At the DFT-r2SCAN level, In2GaN3 (Imm2) shows a calculated smallest direct gap of 0.386 eV.

According to PBE0, rock-salt CaS (Fm-3m, No. 225) has a calculated smallest direct gap of 5.609 eV. In experiments on CaS (Fm-3m), the smallest direct gap is 5.34 eV (NaCl type, single crystal, 2 K, direct gap at X point).

According to HSE06@PBE, KSrCO3F (P-6m2, No. 187) (biaxially strained by -1% in the (0001) plane) has a calculated smallest direct gap of 5.891 eV. In the lab, unstrained KSrCO3F (P-6m2) shows an optical gap of 6.36 eV (single crystal, UV transmission cut-off wavelength).

At the revPBE+D3(BJ) level, In2GaAlAs4 (indium gallium aluminum arsenide) (Cm, No. 8) (remark: doubtful: the gap is so narrow that the bands may be crossed or inverted) shows a calculated smallest direct gap of 0.064 eV.

At the DFT-PBEsol level, ScGaAl2O6 (scandium gallium aluminum oxide) (Cm, No. 8) shows a calculated smallest direct gap of 3.770 eV.

At the HSE06@PBE level, HfPtS4 (hafnium platinum sulfide) (P2/m, No. 10) shows a calculated smallest direct gap of 1.774 eV.

According to PBE+D3(BJ), cubic Li3Bi (Fm-3m) has a calculated smallest direct gap of 1.365 eV.

At the DFT-PBEsol level, SnSi3C4 (P-43m, No. 215) (4 GPa) shows a calculated smallest direct gap of 1.786 eV.

According to HSE06@PBE, MgCdSn2O6 (magnesium cadmium tin oxide) (R3, No. 146) (biaxially strained by +1.5% in the (11-20) plane) has a calculated smallest direct gap of 3.075 eV.

According to HSE06@PBE, Cd2ZnSe3 (I-4m2) (+2% biaxial strain in the (001) plane) has a calculated smallest direct gap of 1.501 eV. As measured, unstrained Cd2ZnSe3 (alloy, P63mc) has a band gap of 1.99 eV (295 K, photoluminescence).

At the HSE06@PBE level, h-BN (P63/mmc) (+1.6% uniaxial strain along [11-20]) shows a calculated smallest direct gap of 4.752 eV. Measurements on BN (hexagonal (layered), P63/mmc) find a smallest direct gap of 6.42 eV (film, 300 K, photocurrent excitation spectroscopy).

According to DFT-r2SCAN, Na3YBr6 (sodium yttrium bromide) (Fm-3m, No. 225) (4 GPa) has a calculated smallest direct gap of 3.838 eV.